Simulation summary

We ran rVV10 on Hf2NbSe6 in R-3 and found that its elastic stiffness constant C33 is 48.89 GPa, its elastic stiffness constant C44 is 13.07 GPa and its ν (Hill average) is 0.234.

When AlSc3N4 in I4/mmm, tetragonal (P = 2.5 GPa) is calculated with HSE06 hybrid DFT, the theoretical bandgap is 1.4 eV.

We ran PET-MAD-S 1.6 (machine-learned potential) on RhAgRbKF6 in F-43m, cubic and found that its θ_D from the mean sound velocity is 217.3 K.

We ran r2SCAN meta-GGA on TaW3 in P4/mmm, tetragonal (remark: without LO-TO splitting) and found that its highest optical phonon frequency at Γ is 218 cm-1.

We ran RPA@r2SCAN on CuAg in Pm-3m, cubic and found that its E_f is 0.1 eV atom⁻¹.

We ran r2SCAN meta-GGA on PtZrGe in P63mc, hexagonal and found that its ρ is 11.05 g/cm^3, its mean nearest-neighbour (NN) spacing is 2.628 angstrom, its lattice parameter along the a axis is 4.297 angstrom, its c-axis length is 6.743 angstrom and its min. NN distance for Pt is 2.576 angstrom.

We ran r2SCAN meta-GGA on Sn5SiC6 in Cm, monoclinic and found that its DOS near E_F (about ±0.4 eV) is 0.099 states/eV per atom, its Hill shear modulus is 79.75 GPa, its E_VRH is 197.4 GPa, its highest zone-center phonon frequency of the computed cell is 947.2 cm-1, its energy relative to the composition-weighted average of SiC and SnC in their Imm2 forms is 65.82 meV per atom and its ν (Hill average) is 0.237.

We ran DFT (PBEsol) on MoCuAl in P4/nmm and found that its DOS near E_F (about ±0.4 eV) is 0.423 states/eV per atom and its highest zone-center phonon frequency of the computed cell is 309.4 cm-1.

We ran HSE06 hybrid DFT on BAl3Sb4 in R3m, rhombohedral (P = 1 GPa) (remark: doubtful) and found that its theoretical bandgap is 0.2 eV.

When Ge3C in R-3m, rhombohedral is calculated with DFT (PBEsol), the DOS near E_F (about ±0.2 eV) is 0.110 states/eV per atom, the Hill shear modulus is 49.89 GPa, the E_VRH is 124.3 GPa, the elastic stiffness constant C11 is 133.5 GPa, the elastic stiffness constant C12 is 47.10 GPa and the elastic stiffness constant C13 is 39.43 GPa.

When GaInCu2S4 in I-42m, tetragonal is calculated with r2SCAN meta-GGA, the lattice parameter along the a axis is 5.427 angstrom, the c-axis length is 10.77 angstrom, the ρ is 4.604 g/cm^3 and the mean nearest-neighbour (NN) spacing is 2.323 angstrom.

We ran PET-OMAD-S (machine-learned potential) on Mn in R-3m, rhombohedral (ε_biax = -2% in the (0001) plane) and found that its lowest q = 0 optical phonon frequency ν_opt (minus sign if imaginary) is 128.1 cm-1.

We ran r2SCAN-L on Cu2GeSSe2 in Cmc21, orthorhombic and found that its theoretical E_g (direct) is 0.146 eV.

Measurements on SiC (24-layer polytype, R3m) at ambient pressure find a volume of 10.37 Å³/atom (diffraction). We ran vdW-DF3-opt2 on SiC in Cmmm, orthorhombic (P = 4 GPa) and found that its cell volume per atom is 14 Å³ per atom.

When Ru2HfB2 in I4/mmm, tetragonal (P = 12 GPa) is calculated with PBEsol+DMFT, the theoretical bandgap is 0.0 eV.

We ran r2SCAN meta-GGA on Ga2MgSe2Te2 in C2, monoclinic (ε_biax = +2% in the (100) plane) and found that its longest Mg–X distance (X = first-shell neighbor) is 2.816 angstrom and its ε_zz (z normal to the (100) plane) is -1.978 %.

When Ga2Ag2Sc in I4/mmm, tetragonal (cell parameters taken from YAg2Ga2) is calculated with r2SCAN meta-GGA, the lowest q = 0 optical phonon frequency ν_opt (minus sign if imaginary) is 55.69 cm-1.

When Ga5As4Sb in Imm2, orthorhombic is calculated with PET-OMAD-S (machine-learned potential), the E_f is -0.3 eV atom⁻¹.

We ran AM05 on LiRbBr2 in Immm, orthorhombic (+1.5% axial strain in the [100] direction) and found that its theoretical bandgap is 4.3 eV.

We ran r2SCAN meta-GGA on TlRb2CsCl4 in I4/mmm, tetragonal and found that its cell volume per atom is 37 Å³ per atom.

When Be3SO2 in Cmc21, orthorhombic is calculated with r2SCANh, the cell volume per atom is 9 Å³ per atom.

When YAuO2 in R-3m is calculated with SCAN+rVV10 (remark: doubtful), the m_h* (harmonic average over directions) is 0.525 m_0.

We ran BEEF-vdW on GaRh2Mn in Fm-3m, cubic (+1.5% axial strain in the [001] direction) and found that its magnetization M is 1.1 μB per atom.

We ran DFT (PBEsol) on Ag2BeSiTe4 in I-42m, tetragonal and found that its lowest q = 0 optical phonon frequency ν_opt (minus sign if imaginary) is 42.34 cm-1.